Calculations on HfGe3O8 (space group Immm, orthorhombic) with SevenNet-l3i5 (machine-learned potential) yield an average volume per atom of 11 Å^3/atom.

With PET-OMat-S (machine-learned potential), we obtain for TiMoC (space group P3m1) (+1.2% biaxial strain in the (10-10) plane) (remark: doubtful: the cells may differ in a second way, such as a distortion that only some of them made, so their differences needn't come from the stated change) an average volume per atom of 13 Å^3/atom.

Calculations on HfSi2N4 (space group Cc, monoclinic) with PBE yield an average volume per atom of 11 Å^3/atom.

Calculations on CuPAsI (space group Pmm2, orthorhombic) with PBEsol yield an average volume per atom of 20 Å^3/atom.

Calculations on SnMg6O7 (space group R-3m, rhombohedral) with MACE-MPA-0 (machine-learned potential) yield an average volume per atom of 11 Å^3/atom.

Calculations on TiHfTe4 (space group Pc, monoclinic) with LDA yield an average volume per atom of 26 Å^3/atom.

Experimentally, VO2 (P42/mnm) has a volume of 9.77 Å³/atom (diffraction). Calculations on tetragonal rutile VO2 (started as rutile) with SevenNet-l3i5 (machine-learned potential) (remark: doubtful: it relaxed to a cell whose proportions differ from the given one's by over 8%) yield an average volume per atom of 10 Å^3/atom.

Calculations on SnSi4Ge5 (space group I-4m2) (+2% uniaxial strain along [001]) with PBEsol yield an average volume per atom of 23 Å^3/atom.

As measured, unstrained Na2Te (Fm-3m) has a volume of 32.60 Å³/atom (diffraction). With PBE+D3(BJ), we obtain for antifluorite Na2Te (+1.6% uniaxial strain along [111]) an average volume per atom of 31 Å^3/atom.

Calculations on SnGeS2 (space group Pmn2_1, orthorhombic) with vdW-DF yield an average volume per atom of 27 Å^3/atom.

With r2SCAN, we obtain for AlGaSb2 (space group Cm, monoclinic) an average volume per atom of 23 Å^3/atom.

Calculations on SrFe2Ge2 (space group Pmmn) with PBE yield an average volume per atom of 18 Å^3/atom.

Calculations on Al2AsSb (space group R3m, rhombohedral) (+1% biaxial strain in the (11-20) plane) with CHGNet 0.3.0 (machine-learned potential) yield an average volume per atom of 26 Å^3/atom.

Calculations on Ni2Co2As3P (space group Pmm2, orthorhombic) (at 5 GPa) with PBEsol yield an average volume per atom of 13 Å^3/atom.

With LDA, we obtain for Pb5C4Ge (space group R3m) (at 5 GPa) an average volume per atom of 18 Å^3/atom.

In experiments on ZnO (P63mc), the volume is 11.90 Å³/atom (298 K, diffraction). Calculations on rock-salt ZnO (space group Fm-3m, cubic) with LDA yield an average volume per atom of 9 Å^3/atom.

With LDA, we obtain for Na6CSe (space group P-6m2) an average volume per atom of 21 Å^3/atom.

Calculations on GaIn3N4 (space group R3m, rhombohedral) with GFN1-xTB (tight binding) yield an average volume per atom of 16 Å^3/atom.

With RPBE, we obtain for In2GaAlO6 (space group P-6m2) (at 9 GPa) an average volume per atom of 11 Å^3/atom.

Calculations on L10 PdPt (space group P4/mmm) with PET-OMat-S (machine-learned potential) yield an average volume per atom of 15 Å^3/atom.

Calculations on PtPdAu2 (space group P2/m) with PBEsol yield an average volume per atom of 16 Å^3/atom.

Calculations on Al2MnVB2 (space group Amm2, orthorhombic) (+1% biaxial strain in the (001) plane) with PET-OMat-S (machine-learned potential) yield an average volume per atom of 11 Å^3/atom.

With PBE, we obtain for CuNaCl2 (space group P4/mmm, tetragonal) an average volume per atom of 20 Å^3/atom.

With PBEsol, we obtain for ScInO3 (space group P6_3/mmc, hexagonal) (+0.5% biaxial strain in the (0001) plane) an average volume per atom of 13 Å^3/atom.